Simulation summary

crystal; space group; system; method; remark; result; experiment
SrGa2B2O7; Cmcm; substitutional N impurity at the O site (N_O) (site 4 of 4), x_N = 7.14%; r²SCAN+D3(BJ)-ATM; -; "calculated largest energy gap near the Fermi level 2.771 eV; calculated E_gap (HOMO-LUMO) 1.170 eV"; -
CoVO4; Cmcm; (110) slab, t_film = 13.5 Å; MS-PBEl; doubtful; ionization potential 5.04 eV; -
Fe3Ge; Fm-3m; -; TM; -; magnetic moment 1.36 μ_B/atom; saturation moment per atom 1.323 μB (saturation magnetisation)
TcP3; Pnma; (010) surface, 6.1 Å film; r²SCAN+SOC; doubtful: it includes the strain energy of another functional's geometry; specific surface energy 1.59 J/m2; -
Mn2CuAs2O8; P-1; neutral interstitial H atom (H_i), simulation box of 26 atoms; PBEsol+U; doubtful: the moment doesn't fit the electron count, so bands are partly filled on this k-mesh; "total spin magnetic moment of the cell 20.53 μB; maximum atom-resolved spin moment 4.617 μB"; -
TaSn3S4Se4; Pm; substitutional Cl impurity at the Se site (Cl_Se) (site 1 of 3), 1-in-8 replacement; r²SCAN+D3(BJ)+SOC; -; mean density of states in a window of roughly ±0.4 eV centred on EF 0.259 states/eV per atom; -
SrSbVO5; P-1; -; PBEsol; -; orientationally averaged effective hole mass (harmonic average) 1.615 m0; -
SrZnIn3; Fmm2; -; r2SCAN; -; V/N 25.9 Å3/atom; -
Cu9GaAl2; P4/mmm; substitutional Cd impurity at the Al site (Cd_Al), 1-in-8 replacement; LDA; -; mean density of states in a window of roughly ±0.4 eV centred on EF 0.272 states/eV per atom; -
CuIrS2; -; (11-20) surface slab, thickness: approx. 14 Å, indexing: ordered cell; optPBE-vdW; -; E_vac − E_CBM 5.15 eV; -
ScIrBi; F-43m; neutral Ir monovacancy (V_Ir), 24-atom simulation cell, with respect to the elemental phases; MS0; doubtful: it includes the strain energy of another functional's geometry; E_f 0.94 eV; -
Mg8Au3Sn2; Cmmm; -; MACE-MPA-0 (machine-learned potential); -; formation energy per atom -0.35 eV atom⁻¹; -
Ti2NbGe2; P4/mbm; (100) slab, t_film = 13.6 Å; r2SCAN; -; mean density of states in a window of roughly ±0.2 eV centred on EF 0.707 states/eV per atom; -
CeH2P2O6; -; substitutional Ta impurity at the Ce site (Ta_Ce) in a sheet, 1-in-4 replacement; PBEsol; -; WF 4.62 eV; -
GeTaO3; C2; -; LAK; doubtful: it includes the strain energy of another functional's geometry; formation energy per atom -2.26 eV atom⁻¹; -
ZrSiS4; P2/m; -; HISS+SOC; -; calculated E_gap 0.79 eV; -